Simulation summary

Calculations on monoclinic ordered In0.2Al0.8As0.4Sb0.6 (Cm) with PET-OMAD-S+D3(BJ) (machine-learned potential) yield a lowest zone-center optical phonon frequency (negative if imaginary) of 38.34 1/cm.
With MACE-MPA-0 (machine-learned potential), we obtain for Cd4HgZnS6 (P3m1) an isotropic shear modulus μ (Hill approximation) of 16.04 GPa, a VRH-averaged elastic modulus E of 43.62 GPa, a C11 of 72.01 GPa, a C12 of 43.54 GPa, a C13 of 35.75 GPa and a C33 of 94.76 GPa.
Calculations on Zr2Te (P63/mmc) (on the lattice of Zr2Se) with GGA-PBEsol yield a N(E) within ~0.2 eV of E_F of 0.405 states/eV per atom.
Calculations on trigonal LaAlSi2 (P-3m1) with GGA-PBEsol yield a N(E) within ~0.2 eV of E_F of 0.310 states/eV per atom.
With GGA-PBEsol, we obtain for rhombohedral ordered Ba0.5Ca0.5SeO3 (R-3) (remark: without LO-TO splitting) a highest Γ-point phonon frequency of 769 1/cm.
With r²SCAN, we obtain for orthorhombic Ga5AlP4Sb2 (Pmm2) a calculated E_g (direct) of 0.729 eV.
Calculations on Au2CdSiSe3Te (Cm) with r²SCAN yield a ΔH_f of -0.25 eV atom⁻¹.
Calculations on monoclinic NaAuBaTeSe (P2) (-2.4% uniaxial strain along [010], other dimensions held) with GGA-PBEsol (remark: without LO-TO splitting) yield a highest Γ-point phonon frequency of 228 1/cm.
Experimentally, Si0.5Ge0.5 (diamond-type random alloy, Fd-3m) has a highest zone-centre phonon of 490 cm⁻¹ (film, 300 K, Raman scattering). With MACE-MPA-0 (machine-learned potential), we obtain for SiGe (P63mc) (remark: without LO-TO splitting) a highest Γ-point phonon frequency of 317 1/cm.
In the lab, TaIr (Pmma) shows a volume of 15.47 Å³/atom (diffraction). Calculations on L10 TaIr with HSEsol yield an average volume per atom of 15.4 Å³ per atom.
In the lab, unstrained PtSn2 (Fm-3m) shows a volume of 22.19 Å³/atom (diffraction). With OFR2, we obtain for fluorite-type PtSn2 (-1.2% biaxial strain in the (110) plane) an average volume per atom of 22.2 Å³ per atom.
Calculations on hexagonal SrHOI (P6_3mc) (at 6 GPa) with r²SCAN yield an ε_s of 6.3.
Measurements on unstrained Al2Si4O11 (P-1) find a volume of 13.02 Å³/atom (diffraction). Calculations on pyrophyllite dehydroxylate (Al2Si4O11) (+1.5% uniaxial strain along [010]) with SevenNet-l3i5+D3(BJ) (machine-learned potential) yield an average volume per atom of 13.2 Å³ per atom.
With r²SCAN, we obtain for MgTaCu2 (P4/mmm) an e-ph resistivity at 300 K (I ∥ ab) of 12.78 μΩ-cm, a phonon contribution to the c-axis resistivity at 300 K of 24.49 μΩ-cm, an electron-phonon coupling parameter of 0.542 and a mean free path of electrons at 300 K of 6.946 nm.
With HSE, we obtain for cubic Hf2CoCu (Fm-3m) (remark: without LO-TO splitting) a highest Γ-point phonon frequency of 158 1/cm.
Calculations on tetragonal MgTaRh2 (P4/mmm) with GGA-PBEsol yield a C13 of 114.4 GPa, a C33 of 170.0 GPa, a C44 of 78.91 GPa, a Drude ħω_p (rms average over x, y and z) of 5.212 eV, an unscreened plasma energy in the basal plane of 4.220 eV and a ħω_p,c of 6.773 eV.
With PBEsol+DMFT, we obtain for triclinic CuMn2As2O8 (P-1) a calculated electronic band gap of 3.62 eV.
Calculations on monoclinic NbAl (Cm) with PBEsol+DMFT yield a calculated electronic band gap of 0.00 eV.
With DFT-LDA, we obtain for Hf3Se4Te2 (C2/m) (remark: doubtful: it includes the strain energy of another functional's geometry) a ΔH_f of -1.13 eV atom⁻¹.
Calculations on CdPbSeTe (P3m1) with r2SCAN+D3(BJ) yield an average volume per atom of 33.8 Å³ per atom.
With DSH, we obtain for CdI2-type silicon disulfide (-1.5% biaxial strain in the (0001) plane) a calculated E_g (direct) of 3.349 eV.
Calculations on trigonal ordered In0.5Ga0.5N (P3m1) (at 6 GPa) with GGA-PBEsol yield a lowest zone-center optical phonon frequency (negative if imaginary) of 101.2 1/cm, a Tr(κ_L)/3 at 300 K of 90.44 W/mK, a κ_L perpendicular to c at 300 K of 98.04 W/mK, a c-axis κ_lat at 300 K of 75.23 W/mK and an isotopically pure lattice thermal conductivity κ_pure at 300 K, averaged over x, y and z of 95.27 W/mK.
With HSE, we obtain for tetragonal NbTiZnIn (P4mm) a Debye temperature (elastic) of 376.3 K.
With r²SCAN, we obtain for orthorhombic ordered Mg0.25Cd0.75Se0.25Te0.75 (Pmm2) an average volume per atom of 33.0 Å³ per atom.